compound, symmetry, case, method, remark, result, experiment
T′-La2CuO4, I4/mmm, -1.5% biaxial strain in the (100) plane, CHGNet 0.3.0 (machine-learned potential), without LO-TO splitting, highest Γ-point phonon frequency 443 1/cm, "unstrained La2CuO4 (Cmce): highest zone-centre phonon = 684 cm⁻¹ (10 K, infrared reflectance with Kramers-Kronig analysis)"
Sr3CaN2Br2, Pm, -, PET-OMAD-S (machine-learned potential), -, average volume per atom 22.8 Å3/atom, -